Simulation summary

Crystal & Space group & System & Functional & Remark & Result & measured \\
\hline
TaZn$_3$ & P$\bar{6}$m2 & - & MACE-MPA-0 (machine-learned potential) & - & incompressibility 95 GPa & - \\
TiAg$_2$Sb & P4/mmm & using the TiCu$_2$Sb cell parameters & r2SCAN+SOC & - & electronic density of states near the Fermi level (within about 0.2 eV) 0.426 states/eV per atom; average electron speed at the Fermi level 4.694 10⁵ m/s & - \\
ordered Cd$_{0.25}$Zn$_{0.75}$Se & P$\bar{4}$m2 & biaxial ε$_∥$ = -0.75%, (110) plane & DFT (r2SCAN) & without LO-TO splitting & highest phonon wavenumber at q = 0 (without LO–TO splitting) 231 cm⁻¹ & - \\
MgVO$_3$ & Cmcm & - & HISS & without LO-TO splitting & highest phonon wavenumber at q = 0 (without LO–TO splitting) 1047 cm⁻¹ & - \\
ordered Ba$_2$Sb$_{0.25}$As$_{0.75}$ & Amm2 & - & GAM & - & E$_{form}$ -0.50 eV per atom & - \\
ThCr2Si2-type LaNi$_2$As$_2$ & - & biaxial ε$_∥$ = +1.5%, (001) plane & DFT (r2SCAN) & - & electronic density of states near the Fermi level (within about 0.2 eV) 0.431 states/eV per atom; energy relative to the unstrained structure 2.032 meV atom⁻¹; average in-plane stress (tensile positive) 1.596 GPa & - \\
Al3NPAs & Imm2 & at 10 GPa & hybrid DFT (HSE06) & - & theoretical band gap 1.43 eV & - \\
Ag$_2$HgSiSe$_3$Te & Cm & biaxial ε$_∥$ = -0.75%, (001) plane & DFT (PBEsol) & without LO-TO splitting & highest phonon wavenumber at q = 0 (without LO–TO splitting) 395 cm⁻¹ & - \\
Ca$_2$PtBi$_3$ & R32 & - & DFT (r2SCAN) & doubtful: this method may have relaxed the cell to another structure than the given one & electronic density of states near the Fermi level (within about 0.4 eV) 0.553 states/eV per atom; G$_H$ 6.77 GPa; VRH-averaged elastic modulus E 18.74 GPa; maximum phonon frequency at Γ (simulation cell) 201.1 cm⁻¹ & - \\
InSbS3 & C2/m & -1% biaxial strain in the (100) plane & rVV10 & without LO-TO splitting & highest phonon wavenumber at q = 0 (without LO–TO splitting) 301 cm⁻¹ & - \\
Ti$_4$PtLi & P4/mmm & biaxial ε$_∥$ = -1.6%, (110) plane & PET-OMat-S (machine-learned potential) & - & atomic volume 16.6 Å3/atom & - \\
PbSi3Ge4 & R3m & - & optB88-vdW & doubtful: it includes the strain energy of another functional's geometry & E$_{form}$ 0.18 eV per atom & - \\
ordered MgSe$_{0.5}$Te$_{0.5}$ & R$\bar{3}$m & - & PET-MAD-S 1.6 (machine-learned potential) & - & C44 37.30 GPa; Hill-averaged Poisson ratio 0.222; longitudinal sound velocity v$_l$ (polycrystalline) 4.806 km s⁻¹; polycrystalline transverse sound velocity 2.872 km s⁻¹; Debye temperature from elastic wave velocities 331.2 K & - \\
B1 cadmium(II) selenide & - & - & CHGNet 0.3.0 (machine-learned potential) & - & atomic volume 24.3 Å3/atom & CdSe (P63mc): volume = 28.05 Å³/atom (diffraction) \\
Rh2CuGa & Fm-3m & - & hybrid DFT (HSE06) & - & E$_{form}$ -0.52 eV per atom & - \\
Y$_2$In$_2$S & R$\bar{3}$m & - & DFT (r2SCAN) & - & E$_{form}$ -1.09 eV per atom & - \\
ZrCoNiSi$_2$ & I$\bar{4}$m2 & -1% strain applied along the [001] axis & PBEsol+DMFT & - & largest lasting magnetic moment of any d shell in the paramagnetic regime 0.383 μB; largest instantaneous d-shell moment m$_{inst}$ 1.376 μB; ratio of the quasiparticle effective mass to the band mass 1.464 & - \\
WPt2Cu & Pmmm & - & hybrid DFT (HSE06) & - & lowest zone-center optical phonon frequency (negative if imaginary) 99.62 cm⁻¹ & - \\
SnZnS$_2$ & R$\bar{3}$m & - & DFT (PBEsol) & - & atomic volume 19.6 Å3/atom & - \\
Au$_7$Ge & Fm$\bar{3}$m & - & MS-B86bl & - & theoretical band gap 0.00 eV & - \\
ordered Sn$_{0.375}$Si$_{0.125}$Ge$_{0.5}$ & Amm2 & - & DFT (r2SCAN) & - & electronic density of states near the Fermi level (within about 0.2 eV) 0.050 states/eV per atom & - \\
Sc2SiAl & Pmma & - & SevenNet-0 (machine-learned potential) & doubtful: it relaxed to a cell whose proportions differ from the given one's by over 8% & E$_{form}$ -0.61 eV per atom & - \\
La$_6$Tl$_3$In & Pmm2 & - & DFT (PBEsol) & - & a-axis lattice constant 5.199 Å; unit-cell parameter c 7.358 Å; density ρ 8.341 g/cc; average nearest-neighbor distance ⟨d$_{NN}$⟩ 3.113 Å & - \\
ordered CGe$_{0.4}$Si$_{0.6}$ & Imm2 & - & DFT-LDA & - & atomic volume 11.6 Å3/atom & - \\